Computed values

Compound	Symmetry	Case	Functional	Remark	Result	measured
epsilon-InSe	-	2D sheet, layer count 3	LDA	-	electron affinity 5.1 eV	InSe (layered, R3m): electron affinity = 4.45 eV (few layers)
In3GaAl2P6 (indium gallium aluminum phosphide)	P1	-	r2SCAN	doubtful	mean electron effective mass 0.35 m_e	-